monoclinic Bi5Y6Sb (C2/m) | r²SCAN+rVV10 | unscreened Drude plasma energy: 2.20 eV | lowest-energy plasmon: 14.89 eV | solar absorptance of an opaque sample: 59 % | fraction of daylight transmitted by a 10-nm-thick film: 32 % | width of the hyperbolic region: 0.00 eV | average imaginary part of the interband relative permittivity (800–2500 nm): 8.6
tetragonal FeMnTiHf (P4mm) | r²SCAN | unscreened Drude plasma energy: 5.41 eV | minimum principal-axis bare plasma energy ħω_p,min: 5.13 eV | lowest-energy plasmon: 17.62 eV | solar absorptance of an opaque sample: 44 % | fraction of daylight transmitted by a 10-nm-thick film: 30 % | width of the hyperbolic region: 0.00 eV
monoclinic Al2Au4La3 (C2/m) | r²SCAN | unscreened Drude plasma energy: 3.33 eV | minimum principal-axis bare plasma energy ħω_p,min: 2.73 eV | lowest-energy plasmon: 12.35 eV | plasmonic FOM (−Re ε/Im ε) at 633 nm: 0.41 | solar absorptance of an opaque sample: 39 % | fraction of daylight transmitted by a 10-nm-thick film: 32 %
orthorhombic FeMo2W (Cmmm) | r²SCAN | unscreened Drude plasma energy: 5.92 eV | minimum principal-axis bare plasma energy ħω_p,min: 3.13 eV | lowest-energy plasmon: 16.01 eV | plasmonic FOM (−Re ε/Im ε) at 633 nm: 0.07 | solar absorptance of an opaque sample: 35 % | fraction of daylight transmitted by a 10-nm-thick film: 16 %
orthorhombic Ga3Ag2Mg3 (Cmcm) | r²SCAN | unscreened Drude plasma energy: 5.50 eV | minimum principal-axis bare plasma energy ħω_p,min: 5.12 eV | lowest-energy plasmon: 12.21 eV | plasmonic FOM (−Re ε/Im ε) at 633 nm: 0.51 | solar absorptance of an opaque sample: 26 % | fraction of daylight transmitted by a 10-nm-thick film: 18 %
cubic Zn4CrSc (F-43m) | r²SCAN | unscreened Drude plasma energy: 3.00 eV | lowest-energy plasmon: 13.67 eV | solar absorptance of an opaque sample: 44 % | fraction of daylight transmitted by a 10-nm-thick film: 19 % | average imaginary part of the interband relative permittivity (800–2500 nm): 26
orthorhombic palladium ditelluride (Cmc21) | r²SCAN+rVV10 | unscreened Drude plasma energy: 3.53 eV | minimum principal-axis bare plasma energy ħω_p,min: 3.40 eV | lowest-energy plasmon: 17.60 eV | plasmonic FOM (−Re ε/Im ε) at 633 nm: 0.33 | solar absorptance of an opaque sample: 34 % | fraction of daylight transmitted by a 10-nm-thick film: 17 % [lab value: PdTe2 (P-3m1): plasma energy 4.5 eV (in the basal plane, 10 K, infrared reflectivity)]
orthorhombic PdSc2S (Cmcm) | r²SCAN | unscreened Drude plasma energy: 3.90 eV | minimum principal-axis bare plasma energy ħω_p,min: 1.83 eV | lowest-energy plasmon: 11.70 eV | plasmonic FOM (−Re ε/Im ε) at 633 nm: 0.13 | solar absorptance of an opaque sample: 48 % | fraction of daylight transmitted by a 10-nm-thick film: 45 %
monoclinic SnGa3Au7 (C2/m) | r²SCAN | unscreened Drude plasma energy: 5.58 eV | minimum principal-axis bare plasma energy ħω_p,min: 5.01 eV | lowest-energy plasmon: 10.60 eV | plasmonic FOM (−Re ε/Im ε) at 633 nm: 0.50 | solar absorptance of an opaque sample: 29 % | fraction of daylight transmitted by a 10-nm-thick film: 18 %
Sc6Pt5Sn (P2/m) | r²SCAN | unscreened Drude plasma energy: 4.24 eV | minimum principal-axis bare plasma energy ħω_p,min: 3.64 eV | lowest-energy plasmon: 12.55 eV | plasmonic FOM (−Re ε/Im ε) at 633 nm: 0.46 | solar absorptance of an opaque sample: 41 % | fraction of daylight transmitted by a 10-nm-thick film: 48 %
orthorhombic GaNi2Er2 (Immm) | r²SCAN | unscreened Drude plasma energy: 4.12 eV | minimum principal-axis bare plasma energy ħω_p,min: 2.72 eV | lowest-energy plasmon: 14.45 eV | plasmonic FOM (−Re ε/Im ε) at 633 nm: 0.08 | solar absorptance of an opaque sample: 40 % | fraction of daylight transmitted by a 10-nm-thick film: 25 %
LaAu2Ge (P63/mmc) | r²SCAN | unscreened Drude plasma energy: 4.53 eV | minimum principal-axis bare plasma energy ħω_p,min: 3.19 eV | lowest-energy plasmon: 12.84 eV | plasmonic FOM (−Re ε/Im ε) at 633 nm: 0.05 | solar absorptance of an opaque sample: 43 % | fraction of daylight transmitted by a 10-nm-thick film: 32 %